Calculated properties

PBE+D3(BJ) gives tin-site niobium (site 3 of 3) in monoclinic Sn3PtSe8 (space group P2/m) (1/6 substitution) a ΔE_sub of -0.82 eV.
Measurements on WSeS (P3m1) find an optical gap of 1.89 eV (film, 1 layer, 4 K, reflectance contrast and photoluminescence). DFT (r2SCAN) predicts that triclinic tungsten sulfoselenide (space group P-1) has a calculated largest energy gap near the Fermi level of 0.997 eV and a calculated HOMO-LUMO gap of 0.997 eV.
PET-OMat-S (machine-learned potential) gives a neutral Al-on-In antisite in Sc3InAl2N6 (space group P4mm) (48-atom cell, from the pure elements) an energy of formation of -3.13 eV.
DFT (PBE) predicts that TaNbRu2 (space group P4/mmm) has a calculated E_g of 0.00 eV.
DFT (PBE) predicts that a neutral scandium vacancy in tetragonal Sc2InN3 (space group I4/mmm) (simulation box of 30 atoms) has a mean outward NN displacement Δr around the defect of 0.177 Å and a maximum host-atom displacement Δr_max of 0.213 Å.
PBE+D3 gives cubic Mg3ZnO4 (space group Pm-3m) a calculated largest energy gap near the Fermi level of 2.087 eV and a calculated HOMO-LUMO gap of 2.087 eV.
SevenNet-l3i5 (machine-learned potential) predicts that trigonal Al5GaN6 (space group P31m) has a V/N of 10.8 Å³ per atom.
SCAN predicts that 1T-titanium diselenide (space group P-3m1) (remark: doubtful: it includes the strain energy of another functional's geometry) has a ΔE_f of -1.23 eV/atom.
Experiment gives WS2 (R3m) an ionisation energy of 5.74 eV (film, 1 layer). rev-vdW-DF2 predicts that a 2D sheet of hexagonal tungsten disulfide (space group P63/mmc) (4 layers thick) has an ionization energy of 5.21 eV.
LDA (VWN) gives fcc nickel hydride a calculated E_g of 0.00 eV.
In the lab, Pd (Fm-3m) shows a longitudinal speed of sound of 4540 m/s (fcc, 293 K), a transverse speed of sound of 1900 m/s (fcc) and a Debye temperature of 270 K (resistivity, Bloch-Grüneisen fit, high-temperature value (theta/3 to theta)). SevenNet-l3i5 (machine-learned potential) gives Pd (space group Fm-3m) an isotropic aggregate V_P of 4.554 km/s, a polycrystalline transverse sound velocity of 2.156 km/s and a Debye temperature from elastic wave velocities of 289.9 K.
DFT (PBE) predicts that a neutral Li interstitial in ZnO (space group F-43m) (32-atom cell, Zn-rich) has an energy of formation of -0.51 eV.
r²SCAN+D3(BJ) predicts that a sheet of Sn3S2Se4 (space group Cm) (2 layers) (remark: doubtful) has an E_vac − E_CBM of 5.16 eV.
DFT (PBE) predicts that monoclinic WMo5 (space group P2/m) has a density of states within about 0.4 eV of the Fermi energy of 0.612 states/eV per atom.
CHGNet 0.3.0+D3(BJ) (machine-learned potential) gives monoclinic Al13Ge2P12As3 (space group Cm) (dopants on nearby sites) a pair interaction energy (negative = attractive) of 0.000 eV.
hybrid DFT (HSE06) gives Ga3Al3AsSb5 (space group P1) a calculated largest energy gap near the Fermi level of 0.644 eV and a calculated HOMO-LUMO gap of 0.644 eV.
DFT (LDA) gives a 2D sheet of monoclinic WMoSeTe3 (space group Pm) (2 layers thick) (remark: doubtful) an ionization energy of 5.26 eV.
In the lab, PtIn2 (Fm-3m) shows a volume of 21.48 Å³/atom (diffraction). DFT (PBE) gives PtIn2 (space group Fm-3m) a V/N of 22.5 Å³ per atom.
MACE-MPA-0 (machine-learned potential) gives monoclinic HfGeSi4N8 (space group Pm) (remark: doubtful: the cell and its end members may not have kept one structure) a ΔE_mix vs. Pm GeSi2N4 and Pm HfSi2N4 of 16.27 meV per atom.
DFT (PBEsol) predicts that TaTi2C3 (space group Immm) has a density of states within about 0.2 eV of the Fermi energy of 0.276 states/eV per atom.
In experiments on undoped HfSe2 (P-3m1), the band gap is 1.13 eV. PBE+D3(BJ) predicts that selenium-site phosphorus in 1T-hafnium diselenide (space group P-3m1) (1/18 substitution) has a calculated largest energy gap near the Fermi level of 0.204 eV and a calculated HOMO-LUMO gap of 0.000 eV.
DFT (PBEsol) gives a sheet of TaMo3S8 a ΔE_f of -1.00 eV/atom.
revTPSS predicts that the (110) diamond cubic silicon surface (space group Fd-3m) (5.8 Å layer with hydrogen surface passivation) has an E_vac − E_CBM of 3.43 eV.
DFT (PBEsol) predicts that neutral hydrogen in an interstitial position in trigonal ZrWC (space group P3m1) (27-atom supercell, referenced to the pure elements) has an energy of formation of -0.88 eV.
vdW-DF2 predicts that a sheet of GeSb2Se4 (space group R3m) (1 layer) has a cleavage energy of 0.33 J/m².
DFT (PBE) gives phosphorus-site arsenic (next to 3 Fe and 6 Ni) in hexagonal FeNiP (space group P-62m) (As doping level: 16.7%) a density of states within about 0.4 eV of the Fermi energy of 0.638 states/eV per atom, a spin polarization ratio near the Fermi energy of -48.60 %, a total magnetic moment per cell of 7.39 μB and a maximum atom-resolved spin moment of 1.366 μB.
DFT (PBE) predicts that the (110) α-tin surface (9.4 Å layer with hydrogen surface passivation) has an E_vac − E_CBM of 4.33 eV.
PET-OMat-S (machine-learned potential) gives the (110) antifluorite potassium hexachloroplatinate surface (space group Fm-3m) (film thickness 6.9 Å) a surface formation energy of 0.07 J/m².
MACE-MPA-0 (machine-learned potential) gives the (010) orthorhombic Fe3CoPtNi surface (space group Amm2) (film thickness 3.7 Å) a surface formation energy of 2.08 J/m².
DFT (r2SCAN) gives a neutral nitrogen vacancy (site 1 of 2) in δ-molybdenum mononitride (space group P63mc) (simulation box of 32 atoms) a density of states within about 0.4 eV of the Fermi energy of 0.369 states/eV per atom.
DFT (PBEsol) gives the (11-20) rhombohedral B2NP surface (space group R3m) (film thickness 7.2 Å) a surface formation energy of 0.73 J/m².
PET-MAD-S 1.6 (machine-learned potential) predicts that rhombohedral AgCuAl (space group R3m) has a ΔE_f of -0.01 eV/atom.